formula & space group & case & lab value & method & result \\
\hline
La$_{4}$SiO$_{2}$ & Cmcm & (130)-oriented surface & - & r2SCAN & vacuum work function 2.6 eV \\
Y$_{4}$Al$_{4}$O$_{11}$ & P1 & (11-2)-oriented surface & - & r2SCAN & surface energy σ 1.5 J m-2 \\
NiSb2O4 & P42/mbc & - & volume 14.79 Å³/atom (diffraction) & r2SCAN+U & V/N 15 Å³/atom \\
Fe5B2 & Cmmm & interstitial O & - & r2SCAN & interstitial oxygen binding energy 0.92 eV; effective volume of one added oxygen atom 11.1 Å3; total magnetic moment of the cell with one extra O atom relative to the pristine cell 1.7 μ_B \\
In$_{2}$TeS$_{2}$ & I4$_{1}$md & - & - & HSEsol & net magnetization 0.0 μB per atom \\
Cu$_{16}$AlB$_{15}$Se$_{32}$ & I-4 & (101)-oriented surface & - & r2SCAN & surface energy σ 0.5 J m-2 \\
Ba$_{2}$GeSb$_{2}$ & P2$_{1}$/c & (001)-oriented surface & - & r2SCAN+rVV10 & surface energy σ 0.6 J m-2 \\
triclinic CePd7Au4(120) surface & P-1, #2 & - & - & RPBE & surface energy σ 0.8 J m-2 \\